DFT results

- AlInN₂ (P3m1, #156): DFT-PBE lattice constant a 3.335 Å, lattice constant c 5.495 Å, density 5.330 g/cm³, mean distance to the nearest neighbour 1.967 Å, shortest distance between two atoms 1.878 Å
- AlGa₂N₃ (Cmc2₁, #36), Al-site Pb (PbAl), on 1 of 4 sublattice sites: DFT-PBEsol lattice constant a 3.212 Å, lattice constant b 16.72 Å, lattice constant c 5.228 Å, mean distance from the doped site to its 4 nearest neighbours 2.219 Å, change in volume per atom 5.786 %
- 2H-WTe₂, Te-site P (PTe), P doping level: 25%: rev-vdW-DF2 lattice constant a 3.484 Å, lattice constant c 13.45 Å, mean distance from the doped site to its 3 nearest neighbours 2.423 Å, change in volume per atom -7.543 %
- chalcopyrite GaAgTe₂, Ga-site Ti (TiGa), on 1 of 8 sublattice sites: DFT-r2SCAN lattice constant a 6.356 Å, lattice constant c 12.21 Å, mean distance from the doped site to its 4 nearest neighbours 2.687 Å, change in volume per atom 0.591 %
- Ga₁₃Ge₂ (R3̄m, #166): DFT-r2SCAN lattice constant a 8.317 Å, lattice constant c 17.47 Å
- Al₃CuNi (P3m1, #156), Al-site Cd (CdAl) (next to 6 Al, 2 Cu and 3 Ni), on 1 of 18 sublattice sites: DFT-PBE lattice constant a 4.122 Å, lattice constant c 4.961 Å, mean distance from the doped site to its 11 nearest neighbours 2.755 Å, change in volume per atom 1.409 %
- RuTa (R3̄m, #166), Ta-site Nb (NbTa), on 1 of 16 sublattice sites: DFT-PBEsol lattice constant a 2.913 Å, lattice constant c 12.84 Å, mean distance from the doped site to its 12 nearest neighbours 2.821 Å, change in volume per atom -0.067 %
- HfZrN2 (P-6m2), P substituting for N (site 2 of 4), 4.17% P: DFT-r2SCAN lattice constant a 3.183 Å, lattice constant c 21.97 Å, mean distance from the doped site to its 6 nearest neighbours 2.428 Å, change in volume per atom 2.180 %
- CoRh (R3̄m, #166): DFT-PBE lattice constant a 2.647 Å, lattice constant c 12.73 Å, density 10.44 g/cm³, mean distance to the nearest neighbour 2.615 Å, shortest distance between two atoms 2.615 Å
- InScN₂ (R3̄m, #166), Sc-site Hf (HfSc), on 1 of 7 sublattice sites: DFT-PBE lattice constant a 3.281 Å, lattice constant c 15.90 Å, mean distance from the doped site to its 6 nearest neighbours 2.232 Å, change in volume per atom 0.576 %
- Ge₂STe (Cm, #8): DFT-PBE lattice constant a 7.469 Å, lattice constant b 4.030 Å, lattice constant c 6.892 Å
- Cd₅S₂SeTe₂ (Cm, #8): DFT-r2SCAN lattice constant a 7.592 Å, lattice constant b 4.383 Å, lattice constant c 18.13 Å
- CoNa₅SO₂ (P4/mmm, #123): DFT-PBE lattice constant a 4.630 Å, lattice constant c 8.030 Å [experiment: a = 4.598, c = 8.056 Å (diffraction)]
- VZrHfSe₆ (P3m1, #156): PBE+D3(BJ) lattice constant a 4.180 Å, lattice constant c 13.21 Å, density 6.603 g/cm³, mean distance to the nearest neighbour 2.684 Å, mean spacing of the layers 13.21 Å
- InTe (P63/mmc): PBE+D3(BJ) lattice constant a 4.315 Å, lattice constant c 17.58 Å, density 5.681 g/cm³, mean distance to the nearest neighbour 2.824 Å, mean spacing of the layers 8.789 Å [experiment: InTe (tetragonal, I4/mcm): density 6.29 g/cm³]
- MoWSe₃Te (P3m1, #156), Se-site I (ISe) (site 6 of 6), I doping level: 5.56%: rev-vdW-DF2 lattice constant a 3.372 Å, mean distance from the doped site to its 3 nearest neighbours 2.779 Å, change in volume per atom 0.893 %